Computed values

When TiIn$_{2}$F$_{6}$ (C2/m) is calculated with HISS, the calculated E$_{g}$ (direct) is 2.536 eV.
As measured, Li3VO4 (Pmn21) has a volume of 10.65 Å³/atom (diffraction). When lithium orthovanadate (I-42m) is calculated with optB86b-vdW, the cell volume per atom is 10.6 A^3/atom.
When InAgI$_{4}$ (I-4) is calculated with r2SCAN meta-GGA, the calculated E$_{g}$ (direct) is 2.381 eV.
When CoAu$_{7}$ (Fm-3m) is calculated with MACE-MPA-0 (machine-learned potential) (remark: not the ground state), the lowest ω$_{opt}$(Γ) (< 0 if imaginary) is 25.86 1/cm.
We ran SevenNet-l3i5 (machine-learned potential) on Hg$_{3}$Cd$_{2}$Te$_{5}$ (R3m) (-3% biaxial strain in the (0001) plane) and found that its cell volume per atom is 35.4 A^3/atom.
We ran DFT (PBEsol) on AlNiGe (F-43m) (+2.4% uniaxial strain along [110]) (remark: without LO-TO splitting) and found that its highest-frequency Γ mode without LO–TO splitting is 295 1/cm.
We ran SevenNet-0+D3(BJ) (machine-learned potential) on Sn$_{2}$AlLiO$_{6}$ (R3) and found that its bulk modulus B is 138 GPa.
We ran r2SCAN meta-GGA on AlCdF$_{6}$ (R-3) and found that its formation enthalpy is -2.74 eV/atom.